Simulation summary

## HgPbZn$_{2}$Te$_{4}$ (C2/m)
GGA-PBEsol results
volume per atom: 26.0 Å³/atom

## Ga$_{2}$Al$_{2}$NAs$_{3}$ (P-4m2), +2.25% biaxial strain in the (001) plane
GGA-PBEsol results
strong-absorption edge at α = 10 × 10⁴ cm⁻¹: 1.426 eV
reflectance (589 nm): 31.84 %
refractive index at 589 nm: 3.410
extinction coefficient at 589 nm: 0.750
refractive index at 193 nm: 1.274
extinction coefficient at 193 nm: 2.590

## CdCrRh2 (P4/mmm)
r2SCAN+SOC results
remark: doubtful: a missing or small moment may come from starting with too little spin, or none
density of electronic states g(E) within roughly 0.2 eV on either side of the Fermi level: 0.831 states/eV per atom

## Ti$_{6}$RuGa$_{2}$ (P-62m)
r²SCAN results
E$_{f}$: -0.42 eV per atom

## Au$_{2}$CoSn (Fm-3m)
PBEsol+DMFT results
remark: not the ground state
largest persistent d-electron local moment in the paramagnet: 1.653 μB
largest unscreened (instantaneous) d-shell local moment: 1.850 μB
mass enhancement m*/m: 8.251

## Hg2Al3GaTe8 (C2)
r²SCAN results
average nearest-neighbor distance at the 4-coordinate Hg site: 2.850 Å

## Pu$_{2}$Co (P-62m)
GGA-PBEsol results
volume per atom: 19.3 Å³/atom

## Ta₂ReS₄Se₂ (P3m1)
HSE06+D3(BJ) results
theoretical band gap: 0.00 eV

## H6NiO3F3 (R3m)
AM05 results
remark: doubtful: it includes the strain energy of another functional's geometry
E$_{f}$: -1.22 eV per atom

## Ba$_{2}$ZnSeO$_{6}$ (Fm-3m)
HSE06 results
volume per atom: 12.6 Å³/atom

## Cu₄PbSiS₄Se₂ (Cm), -1.2% (001) biaxial strain
HISS results
remark: doubtful
theoretical lowest direct bandgap: 0.300 eV

## Cs$_{2}$TiClBr$_{5}$ (I4mm), on the lattice of Cs2HfClBr5
r²SCAN results
single-crystal elastic constant C33: 14.68 GPa
single-crystal elastic constant C44: 6.61 GPa
Poisson's ratio (Voigt–Reuss–Hill average): 0.251
isotropic aggregate V$_{P}$: 2.039 km s⁻¹
polycrystalline shear wave velocity: 1.175 km s⁻¹
θ$_{D}$^el: 117.8 K

## Ti$_{2}$Ru$_{7}$ (Fmmm)
SevenNet-l3i5 (machine-learned potential) results
E$_{f}$: -0.11 eV per atom

## AgAl$_{4}$ (R-3m), -2.4% uniaxial strain along [1-100]
LDA results
density of electronic states g(E) within roughly 0.2 eV on either side of the Fermi level: 0.311 states/eV per atom

## brannerite UTi$_{2}$O$_{6}$
OFR2 results
magnetic moment: 0.22 μB per atom

## FeCo$_{2}$Ga (Fm-3m), at 6 GPa
GGA-PBEsol results
volume per atom: 10.9 Å³/atom
measured: FeCo2Ga (Fm-3m) at ambient pressure: volume 11.80 Å³/atom (diffraction)